## rocksalt LuS
WC results
volume: 18.8 Å³/atom
observed: volume 18.85 Å³/atom (diffraction)

## BN [F-43m]
PW91 results
calculated minimum direct energy gap: 8.827 eV
observed: BN (hexagonal (layered), P63/mmc): smallest direct gap 6.42 eV (film, 300 K, photocurrent excitation spectroscopy)

## hexagonal CdSe
PBEsol results
elastic constant C33: 82.38 GPa
elastic constant C44: 12.69 GPa
Hill-averaged Poisson ratio: 0.370
longitudinal acoustic velocity (polycrystalline average): 3.576 km/s
polycrystalline shear wave velocity: 1.623 km/s
elastic-constant Debye temperature TD: 178.8 K
observed: C33 84.3 GPa (hexagonal, single crystal, 298 K), C44 13.2 GPa, Poisson's ratio 0.37, longitudinal speed of sound 3.63 km/s, transverse speed of sound 1.59 km/s, Debye temperature 181 K

## HfSiC2 [R3m], +1.2% equibiaxial strain in (0001)
SCAN results
volume: 13.3 Å³/atom

## θ-TaN [P-6m2], uniaxial strain ε = +2.25% along [1-100]
PBE results
DOS within ~0.2 eV of EF: 0.029 states/eV per atom
E(ε) − E(0): 9.303 meV per atom
longitudinal stress in uniaxial tension (+) or compression (−): 12.10 GPa

## VCoSn [F-43m], same cell size and shape as NbCoSn
PBEsol results
largest local magnetic moment (spin contribution): 0.000 Bohr magnetons

## AgCuIn [F-43m]
PBEsol results
DOS within ~0.2 eV of EF: 0.376 states/eV per atom
average band velocity magnitude at EF: 11.79 10⁵ m/s
Hill-averaged shear modulus GH: 14.74 GPa
E_Hill: 41.85 GPa
elastic constant C11: 107.5 GPa
elastic constant C12: 77.26 GPa

## CdMgSSe [P3m1]
PBEsol results
remark: without LO-TO splitting
highest-frequency Γ mode without LO–TO splitting: 331 cm^-1

## rocksalt ScSb, +1% equibiaxial strain in (110)
PBEsol results
DOS within ~0.2 eV of EF: 0.185 states/eV per atom
average band velocity magnitude at EF: 6.821 10⁵ m/s
direction-averaged ωp: 2.978 eV
direction-averaged ρλ: 38.63 10⁻¹⁶ Ω m²
E(ε) − E(0): 1.924 meV per atom
mean in-plane stress (negative in compression): 1.254 GPa

## BeHg3Te4 [P-43m]
PBEsol results
volume: 31.0 Å³/atom

## SbPS4 [I-4]
AM05 results
calculated band gap Eg: 0.35 eV

## Li [Im-3m], at 2 GPa
MEAM (force field) results
volume: 18.8 Å³/atom
observed: Li (Im-3m) at ambient pressure: volume 21.61 Å³/atom (293 K, diffraction)